Simulation summary

Task: estimate the r2SCAN result for LiMgVO4 (I-4).
Answer: crystallographic density D_x 2.67 g/cm³, energy relative to the most stable decomposition products 100 meV atom⁻¹ and cohesive energy of the solid 5.40 eV atom⁻¹

Task: estimate the r2SCAN result for LiCu₂TaSe₄ (P4̄2m, tetragonal).
Answer: crystallographic density D_x 5.23 g/cm³, energy relative to the most stable decomposition products 0 meV atom⁻¹ and cohesive energy of the solid 4.22 eV atom⁻¹

Q: What does r2SCAN+rVV10 give for AgCaTeF (P4/nmm, tetragonal)?
A: The total magnetic moment per atom is 0.0 μB per atom.

Q: What does r2SCAN give for PbReO3 (Fd-3m)?
A: The total magnetic moment per atom is 0.0 μB per atom.

Task: estimate the HSE06+D3 result for rhombohedral BiI₃.
Answer: enthalpy of formation -0.5 eV atom⁻¹
Experiment gives BiI3 (R-3) a formation enthalpy of -150 kJ/mol (298 K).

Q: What does r2SCAN give for RaBaTi2S6 (P3m1)?
A: The average volume per atom is 24 Å³/atom.

Q: What does HSE06 give for BaLu₂MgO₅ (Cmcm, orthorhombic) (spin polarisation off)?
A: The average volume per atom is 14 Å³/atom.

Task: estimate the r2SCAN result for BaB2Se6 (Cmce).
Answer: average volume per atom 26 Å³/atom
As measured, BaB2Se6 (Cmce) has a volume of 24.85 Å³/atom (diffraction).